DFT results

compound	space group	case	experimental value	functional	volume [Å³/atom]
Ga3AlNSb2As	Pm	-	-	PET-MAD-S 1.6 (machine-learned potential)	22
tetragonal ordered Sn0.5Ge0.5O	P4mm	biaxially strained by -1.5% in the (001) plane	-	rVV10	16
NaCl-type ZrS	-	-	ZrS (P4/nmm): volume = 19.88 Å³/atom (diffraction)	LAK	18
monoclinic SrHfO3	C2/m	-	-	DFT-PBEsol	15
tetragonal SrC2	I4/mmm	-3% biaxial strain in the (001) plane	unstrained SrC2 (I4/mmm): volume = 19.09 Å³/atom (diffraction)	DFT (r2SCAN)	18
tetragonal Zr4NiGe	I422	-	-	DFT (r2SCAN)	19
rhombohedral Pb2Cd2S3Te	R3m	-	-	DFT (r2SCAN)	32
orthorhombic AuC2N3	Cmcm	biaxially strained by +1.2% in the (001) plane	-	r2SCAN+D3(BJ)	14
NaK3Br4	Cmmm	-	-	LAK	33
rutile SnO2	-	under uniaxial strain of -3% in the [001] direction	unstrained SnO2 (P42/mnm): volume = 11.92 Å³/atom (diffraction)	rigid-ion Morse (force field)	12
orthorhombic WRuAg2	Amm2	-	-	PET-OMat-S (machine-learned potential)	16
GaAl4PSb4	R3m	+3% biaxial strain in the (0001) plane	-	DFT-PBEsol	28
Ga5BP6	Pmm2	-	-	PET-OMAD-S+D3(BJ) (machine-learned potential)	18
trigonal InGa2N3	P3m1	biaxially strained by +2.4% in the (0001) plane	-	DFT (r2SCAN)	13
monoclinic SrPb5Te6	C2/m	-	-	MACE-MPA-0 (machine-learned potential)	36
MgPtZn	Amm2	-	-	r2SCAN+SOC	15